Computed values

Formula; Symmetry; System; experiment; Method; Remark; Result
hcp Re; P63/mmc; -; volume 14.71 Å³/atom (diffraction); LDA; -; atomic volume 14.2 Å^3/atom
trigonal Hf2Ta3WC6; P-3m1, No. 164; -; -; r2SCAN; -; formation energy per atom -0.74 eV per atom
orthorhombic BiAsOS2; Ima2, No. 46; -; -; SevenNet-0 (machine-learned potential); without LO-TO splitting; highest-frequency Γ mode without LO–TO splitting 451 cm^-1
tetragonal RbCsTe; P4/nmm, No. 129; -; -; HSE06; -; "crystal density 3.702 g cm⁻³; mean nearest-neighbour (NN) spacing 3.637 Å; lattice parameter a 5.654 Å; c-axis lattice parameter 9.707 Å; ⟨d⟩ from the Cs site to its 4 NNs 3.761 Å"
orthorhombic InAl2Ga2As5; Imm2, No. 44; -; -; r2SCAN+SOC; -; harmonic average of the effective mass of holes over crystal directions 0.177 m_0
cubic MoZn4; Im-3m, No. 229; -; -; TM; -; "average DOS within approximately ±0.2 eV of the Fermi level 0.622 states/eV per atom; spin polarization P close to the Fermi level -33.76 %; maximum spin magnetic moment on a single atom 1.233 Bohr magnetons"
trigonal VTiSi2C4; P3m1, No. 156; -; -; PBEsol; -; "G_VRH 71.09 GPa; Hill-averaged Young's modulus 191.1 GPa; C11 370.0 GPa; C12 128.7 GPa; C13 117.1 GPa; C33 368.3 GPa"
orthorhombic ZrV3C2N2; Pmmm, No. 47; -; -; PET-OMAD-S (machine-learned potential); without LO-TO splitting; highest-frequency Γ mode without LO–TO splitting 740 cm^-1
monoclinic MgCd2BiClI2; Pm, No. 6; -; -; MACE-MPA-0 (machine-learned potential); -; incompressibility 12 GPa
rhombohedral Cs2RbSbF6; R3, No. 146; -; -; PET-MAD-S 1.6 (machine-learned potential); -; Debye temperature derived from elastic moduli 144.6 K
monoclinic Cs2CaCd2Se4; C2/m, No. 12; -; -; GW (G0W0 from r2SCAN); -; computed min. direct gap 2.984 eV
orthorhombic SrMg2Si2O7; Imm2, No. 44; -; -; r2SCAN; -; "wavenumber of the lowest-lying optical phonon at the Brillouin zone centre (negative if imaginary) 118.7 cm^-1; one-third of the trace of the high-frequency dielectric tensor 2.993; orientationally averaged refractive index in the long-wavelength limit 1.730"
tetragonal MgZnSi2P4; I-4, No. 82; -; -; r2SCAN; -; computed energy band gap 1.60 eV
hexagonal CsRbSc2O4; P-6m2, No. 187; -; -; MACE-MPA-0 (machine-learned potential); without LO-TO splitting; highest-frequency Γ mode without LO–TO splitting 576 cm^-1
PdIn2; Fm-3m; -; -; PET-OMAD-S (machine-learned potential); -; "G_VRH 20.22 GPa; Hill-averaged Young's modulus 56.03 GPa; C11 108.3 GPa; C12 68.45 GPa; C44 20.41 GPa; VRH Poisson's ratio 0.386"
rhombohedral CdZn4S3Se2; R3m, No. 160; -; -; PBEsol; -; formation energy per atom -0.71 eV per atom
trigonal In5AlAs3P3; P3m1, No. 156; -; -; LDA; -; formation energy per atom -0.25 eV per atom
rhombohedral CsAu2RhCl6; R-3, No. 148; under an applied pressure of 6 GPa; -; r2SCAN; -; atomic volume 23.5 Å^3/atom
MgZnSe2; P-4m2; +0.75% biaxial strain in the (001) plane; -; mBEEF; -; atomic volume 24.9 Å^3/atom
orthorhombic Ca3ZnO4; Cmmm, No. 65; -; -; r2SCAN; -; "one-third of the trace of the high-frequency dielectric tensor 3.869; orientationally averaged refractive index in the long-wavelength limit 1.967"
hexagonal Mo2Ru3Ni; P-6m2, No. 187; shear strain of +6.75% between the [11-20] and [1-100] directions; -; GAM; -; net magnetic moment μ 0.14 μB/atom
trigonal LaPbSbO6; P312, No. 149; under an applied pressure of 15 GPa; -; evGW0@PBEsol; -; computed energy band gap 4.23 eV
rhombohedral TaV2MoO6; R3, No. 146; under an applied pressure of 2.5 GPa; -; optB88-vdW+U; doubtful: the run may have ended in a false, metastable or unconverged electronic or spin state; maximum spin magnetic moment on a single atom 2.438 Bohr magnetons
Cs2RbScF6; Fm-3m; -; -; HSE06; -; computed min. direct gap 8.826 eV